First-principles data

C7H5NO5 (P-1), -1.6% biaxial strain in the (100) plane by HSE06+D3 => volume 9.8 Å3/atom [experimental value: unstrained C7H5NO5 (P-1): volume 10.21 Å³/atom (298 K, diffraction)]